Calculated properties

DFT (r2SCAN) run on Ta2Nb5 (space group I4/mmm), +1% (001) biaxial strain finished: out-of-plane strain normal to (001) = -1.050 %
DFT-PBEsol run on Hf4FeZn3 (space group P4/mmm), collinear AFM, moments changing sign from one (110) plane to the next finished: cell volume per atom = 16.6 Å³/atom
EAM (force field) run on NiPd5 (space group C2/m) (remark: without LO-TO splitting) finished: ω_max(Γ) = 225 cm-1
DFT (r2SCAN) run on TaMoCo (space group I4mm) finished: total magnetic moment per atom = 0.74 Bohr magnetons per atom
DFT-PBEsol run on MgHgBe2Te4 (space group R3m) finished: cell volume per atom = 27.6 Å³/atom
DFT-PBEsol run on CdAlAsTe (space group R3m) finished: θD from elastic constants = 235.5 K
rev-vdW-DF2 run on HfZr2S3Te3 (space group Cm), at 3 GPa finished: DOS near EF (about ±0.2 eV) = 0.204 states/eV per atom
MS1 run on WRh3 (space group P63/mmc) (remark: doubtful: it includes the strain energy of another functional's geometry) finished: formation energy per atom = -0.30 eV per atom
vdW-DF-cx+U run on Y2Zn2Cu (space group C2/m) finished: DOS near EF (about ±0.2 eV) = 0.771 states/eV per atom
MACE-MPA-0 (machine-learned potential) run on ordered Hf0.5Zr0.5O2 (space group Cmmm), [100], [001] shear strain component = +2.25% finished: strain energy = 2.101 meV/atom, shear component of the stress tensor = 2.296 GPa
SCAN+rVV10 run on ZnHfN2 (space group P3m1) finished: formation energy per atom = -1.26 eV per atom
DFT-PBEsol run on Mg2LaTaO6 (space group R-3) finished: median optical transition energy = 7.842 eV
PET-OMat-S+D3(BJ) (machine-learned potential) run on BeMg2Zn2SeTe4 (space group Cm) finished: bulk modulus = 47 GPa
DFT (r2SCAN) run on La8P3NS3 (space group R-3m) finished: formation energy per atom = -1.91 eV per atom
G0W0+BSE run on CGa4Cl6O (space group R3m), P = 1 GPa finished: binding energy of the lowest Q = 0 exciton = 1.096 eV, lowest bright exciton energy = 3.917 eV, n(589 nm) with excitonic effects = 2.022
PET-OMAD-S (machine-learned potential) run on Zr4Pd4Cu4Ga2AlIn (space group I-42m) finished: formation energy per atom = -0.56 eV per atom
DFT (LDA) run on Mn2Cu9Sb (space group P4/mmm) finished: total magnetic moment per atom = 0.67 Bohr magnetons per atom
r²SCAN+D3(BJ) run on C5H5NSe3 (space group P-1) finished: formation energy per atom = 0.15 eV per atom
GW (G0W0@PBE) run on MoH3F3 (space group R3m), P = 12 GPa finished: calculated energy gap = 4.76 eV
GW (G0W0@HSE06) run on InSc2Al4N7 (space group R3m), (0001) plane strained biaxially by +2%, remaining dimensions unchanged finished: calculated energy gap = 2.96 eV
PBEsol+DMFT run on B19 TiAu (space group Pmma), P = 10 GPa finished: maximum long-time d-shell magnetic moment in the paramagnetic phase = 0.424 μB, highest instantaneous on-site magnetic moment of the d electrons = 1.711 μB, quasiparticle mass enhancement = 1.461
GW (G0W0@HSE06) run on OII-hafnium(IV) oxide, under uniaxial strain of +1% in the [010] direction finished: calculated direct band gap = 5.335 eV, median optical transition energy = 10.84 eV [measured: unstrained HfO2 (monoclinic, P21/c): smallest direct gap = 5.61 eV (powder, 300 K, diffuse reflectance)]
DFT-PBEsol run on Cd2HgZnSeTe3 (space group Pmm2) finished: θD from elastic constants = 169.7 K
hybrid DFT (HSE06) run on Al2Ga3N3As2 (space group C2), (001) plane strained biaxially by +3%, remaining dimensions unchanged finished: calculated direct band gap = 1.686 eV, strain energy = 23.44 meV/atom, average in-plane normal stress (+ tensile, − compressive) = 8.209 GPa